{"formula": "half-Heusler HfPtSn", "xc": "r2SCAN+rVV10", "incompressibility [GPa]": 158}
{"formula": "Zr7Te6", "sg": "Immm", "xc": "r2SCAN+rVV10", "incompressibility [GPa]": 97}
{"formula": "CsLaRu4As4", "sg": "P4/mmm", "xc": "DFT-PBEsol", "incompressibility [GPa]": 67}
{"formula": "face-centered cubic Zr", "xc": "DFT (r2SCAN)", "incompressibility [GPa]": 90, "experiment": "Zr (alpha (hcp), P63/mmc): bulk modulus 93.55 GPa (hydrostatic synchrotron XRD in diamond anvil cell)"}
{"formula": "Rb2BeSe2", "sg": "#72", "xc": "r2SCAN+rVV10", "incompressibility [GPa]": 26}
{"formula": "Hf2TaO2N", "sg": "#38", "xc": "DFT (r2SCAN)", "incompressibility [GPa]": 255}
{"formula": "α-ZnMoO4", "xc": "DFT (r2SCAN)", "incompressibility [GPa]": 73}
{"formula": "SrIrO4", "sg": "#62", "xc": "DFT (r2SCAN)", "incompressibility [GPa]": 75}
{"formula": "Be2GaPN4", "sg": "#121", "xc": "DFT (r2SCAN)", "incompressibility [GPa]": 229}
{"formula": "Ca8Sb2Te5", "sg": "Cmcm", "xc": "r2SCAN+rVV10", "incompressibility [GPa]": 37}
{"formula": "Ti5Si3N", "sg": "#193", "xc": "DFT (r2SCAN)", "incompressibility [GPa]": 172}
{"formula": "La4CuGaAs2F2", "sg": "#194", "xc": "DFT (r2SCAN)", "incompressibility [GPa]": 72}
{"formula": "ZnInAlTiN4", "sg": "#7", "xc": "DFT (r2SCAN)", "incompressibility [GPa]": 172}
{"formula": "Ti2CrCo3Sb3", "sg": "#44", "xc": "DFT-PBEsol", "incompressibility [GPa]": 151}
{"formula": "CsLaRh4Si4", "sg": "P4/mmm", "xc": "DFT (r2SCAN)", "incompressibility [GPa]": 65}
{"formula": "La2Mo3O12", "sg": "#113", "xc": "DFT (r2SCAN)", "incompressibility [GPa]": 52}